First-principles data

* hexagonal FeGe, +2.4% [11-20] uniaxial strain: rMS-RPBEl net moment 0.69 μB/atom; vs measured: unstrained FeGe (cubic B20, P213): saturation moment per atom = 0.5 μB
* Si3As4 (P-43m), -1.5% [111] uniaxial strain: GGA-PBEsol lowest optical phonon at the zone centre (negative if imaginary) 88.10 cm⁻¹